Bi₂CN₂O₂ (space group P6₃/mmc, #194) was studied in MACE-MPA-0 (machine-learned potential), where its volume per atom equals 16 Å^3/atom.
Within DFT (r2SCAN), Pt2AuAl (space group P4/mmm) is found to have a volume per atom of 15 Å^3/atom.
Si₅GeC₄ (space group Imm2, #44) (-2% [100] uniaxial strain) was studied in DFT (r2SCAN), where its volume per atom equals 12 Å^3/atom.
Within DFT-PBEsol, In₃Ag₂Co₂Sb₃ (space group P3m1, #156) (-1.2% [11̄00] uniaxial strain) is found to have a volume per atom of 21 Å^3/atom.
IrRu (space group I4₁/amd, #141) was studied in DFT-PBEsol, where its volume per atom equals 14 Å^3/atom.
Within vdW-DF2, MoPd₄ (space group I4/m, #87) is found to have a volume per atom of 17 Å^3/atom.
TiGe (space group Cmmm, #65) was studied in PET-OMat-S (machine-learned potential), where its volume per atom equals 16 Å^3/atom.
Experimentally, C4H6O2S2 (P-1) has a volume of 10.92 Å³/atom (153 K, diffraction). Within r2SCAN+D3(BJ), C₄H₆O₂S₂ (space group P1̄, #2) is found to have a volume per atom of 10 Å^3/atom.
Ru₄IrCoSi₂ (space group P4̄m2, #115) was studied in DFT-PBEsol, where its volume per atom equals 13 Å^3/atom.
In₇N₃Sb₂As₂ (space group P1, #1) was studied in DFT-PBEsol, where its volume per atom equals 23 Å^3/atom.
Experimentally, C7H8Cl2O4 (C2) at ambient pressure has a volume of 11.42 Å³/atom (100 K, diffraction). C₇H₈Cl₂O₄ (space group C2, #5) (external pressure of 4 GPa) was studied in rVV10, where its volume per atom equals 9 Å^3/atom.
Experiment gives unstrained AgSbS2 (C2/c) a volume of 23.17 Å³/atom (diffraction). AgSbS2 (space group Pnma) (+1% biaxial strain in the (010) plane) was studied in PET-OMat-S+D3(BJ) (machine-learned potential), where its volume per atom equals 23 Å^3/atom.